We ran r²SCAN on BaFBr [P$\bar{6}$m2] and found that its mean atomic volume is 26.8 Å³ per atom. In the lab, BaFBr (P4/nmm) shows a volume of 25.20 Å³/atom (diffraction).
We ran r2SCAN+rVV10+SOC on BAl$_4$Sb$_5$ [Cm] and found that its mean atomic volume is 26.7 Å³ per atom.
We ran HSE06 on CdAg$_2$GeS$_4$ [I$\bar{4}$] and found that its mean atomic volume is 23.3 Å³ per atom.
We ran MACE-MPA-0 (machine-learned potential) on AgLaOS [Cmme] and found that its mean atomic volume is 19.6 Å³ per atom. Experiment gives AgLaOS (P4/nmm) a volume of 18.74 Å³/atom (diffraction).
When NiPtAl2 [P4/mmm] is calculated with PBEsol, the mean atomic volume is 13.1 Å³ per atom.
We ran r²SCAN on SnGe5Se5Te [P3m1] (at 1.5 GPa) and found that its mean atomic volume is 24.0 Å³ per atom.
When AlWTi$_2$ [Fm$\bar{3}$m] is calculated with r²SCAN, the mean atomic volume is 15.9 Å³ per atom.
When Hf3ZrC2N2 [P4/mmm] is calculated with HSE06, the mean atomic volume is 12.1 Å³ per atom.
When AlNiCoNb [F$\bar{4}$3m] is calculated with SevenNet-l3i5 (machine-learned potential), the mean atomic volume is 13.3 Å³ per atom.
We ran PBEsol+D3(BJ) on SnHgK$_2$Se$_4$ [I$\bar{4}$2m] ((001) in-plane biaxial strain of -3%) and found that its mean atomic volume is 24.6 Å³ per atom. When unstrained SnHgK2Se4 (I-42m) is measured, the volume is 28.27 Å³/atom (diffraction).
When Pb$_4$MgTe$_2$S$_2$Se [C2/m] is calculated with LDA, the mean atomic volume is 26.6 Å³ per atom.
We ran SG4 on BaMgAg2In2 [P-3m1] and found that its mean atomic volume is 25.7 Å³ per atom.
We ran PET-OMAD-S (machine-learned potential) on YAl$_2$ [I4/mmm] and found that its mean atomic volume is 20.5 Å³ per atom.
We ran optB88-vdW on AlInZn$_3$SeS$_5$ [R3] and found that its mean atomic volume is 22.7 Å³ per atom.
We ran PET-OMAD-S (machine-learned potential) on BiLi$_3$S$_4$ [I$\bar{4}$2m] and found that its mean atomic volume is 22.0 Å³ per atom.
We ran LDA on SnSe [P63mc] and found that its mean atomic volume is 26.8 Å³ per atom. Experiment gives SnSe (Fm-3m) a volume of 27.27 Å³/atom (diffraction).